Experimentally, MgSe (zinc blende, F-43m) has a band gap of 4.05 eV (300 K). BLYP+D3 predicts that B4 MgSe has a calculated band gap of 2.95 eV.
DFT (PBE) predicts that CoNiSi4 (No. 166) has a calculated band gap of 0.00 eV.
In experiments on BaZrO3 (Pm-3m), the band gap is 5.3 eV (cubic perovskite). HSE06 hybrid DFT gives cubic BaZrO3 (Pm-3m) a calculated band gap of 4.62 eV.
HSE06@PBE predicts that a sheet of GeBi2Te4 (two stacked monolayers, same orientation, tellurium above deeper-lying tellurium) has a calculated band gap of 0.96 eV.
rev-vdW-DF2 gives Mo2SSeTe2 (No. 156) a calculated band gap of 0.48 eV.
Measurements on LiTaO3 (R3c) find an optical gap of 4.64 eV (single crystal, optical absorption). DFT (PBEsol) gives ferroelectric LiTaO3 (No. 161) a calculated band gap of 3.70 eV.
HSE06@PBE predicts that a sheet of Ga2TeSe (two layers, parallel, Se over a hollow) has a calculated band gap of 1.57 eV.
PBE0@PBE gives PbSnF2I2 (No. 99) a calculated band gap of 3.08 eV.